Computed values

Q: What does optB88-vdW give for cubic rubidium sulfide?
A: The calculated energy gap is 1.9 eV.

Task: estimate the LC-ωPBE result for NaSmP2S6 [P21/c] (on the r2SCAN structure) (remark: 4f levels left out).
Answer: calculated energy gap 8.9 eV

In experiments on ThOSe (P4/nmm), the band gap is 1.65 eV (single crystal, single-crystal optical absorption).
Q: What does B3LYP give for ThOSe [P4/nmm] (on the r2SCAN structure)?
A: The calculated energy gap is 2.2 eV.

In the lab, PbBr2 (Pnma) shows a band gap of 4.23 eV (from exciton spectrum).
Task: estimate the PBE0 result for cotunnite-type lead bromide (structure relaxed with r2SCAN+rVV10).
Answer: calculated energy gap 4.7 eV

As measured, CdGeP2 (I-42d) has a band gap of 1.8 eV (0 K).
Q: What does r2SCAN0 give for chalcopyrite CdGeP2 [I-42d] (on the r2SCAN structure)?
A: The calculated energy gap is 2.5 eV.

Experimentally, IrAs2 (P21/c) has an optical gap of 1.0 eV (300 K, direct, approximate).
Task: estimate the G0W0 from HSE06 result for iridarsenite (iridium diarsenide) (r2SCAN-optimized structure).
Answer: calculated energy gap 1.4 eV

Measurements on YbS (Fm-3m) find a band gap of 1.0 eV (approximate).
Q: What does B3LYP give for rock-salt YbS [Fm-3m]?
A: The calculated energy gap is 1.6 eV.

In the lab, Sm4GaSbS9 (Aea2) shows a band gap of 2.23 eV (orthorhombic).
Task: estimate the HSE06, corrected for spin-orbit coupling result for orthorhombic Sm4GaSbS9 [Aea2, No. 41] (remark: 4f levels left out).
Answer: calculated energy gap 3.0 eV

When Ba2YGaTe5 (Cmc21) is measured, the band gap is 1.08 eV (powder, diffuse reflectance).
Task: estimate the DFT-r2SCAN result for orthorhombic Ba2YGaTe5 [Cmc21, No. 36].
Answer: calculated energy gap 0.8 eV

Q: What does DFT-HSE06 give for GdAs [Fm-3m] (on the r2SCAN+rVV10 structure)?
A: The calculated energy gap is 0.0 eV.

Q: What does B3LYP give for rock-salt lithium hydride?
A: The calculated energy gap is 4.8 eV.

In the lab, MnI2 (P-3m1) shows a band gap of 4.4 eV (film, 1 layer, scanning tunnelling microscopy and spectroscopy).
Q: What does HSE06+D3 give for trigonal MnI2 (manganese(II) iodide) [P-3m1, No. 164] (remark: D3 may have made this false)?
A: The calculated energy gap is 3.5 eV.

When GaP (F-43m) is measured, the band gap is 2.26 eV (approximate).
Q: What does r2SCAN0 give for GaP (gallium phosphide)?
A: The calculated energy gap is 3.0 eV.

Measurements on Pb3O4 (P42/mbc) find a band gap of 2.1 eV (powder, optical).
Q: What does HSE06+D3 give for tetragonal red lead?
A: The calculated energy gap is 2.2 eV.

Q: What does r2SCAN0 give for monoclinic Pr2Te4O11 [C2/c, No. 15] (r2SCAN-optimized structure) (remark: 4f levels left out)?
A: The calculated energy gap is 5.7 eV.

Measurements on GaN (P63mc) find a band gap of 3.4 eV (2H).
Task: estimate the DFT-HSE06 result for GaN (gallium nitride) (r2SCAN-optimized structure).
Answer: calculated energy gap 3.2 eV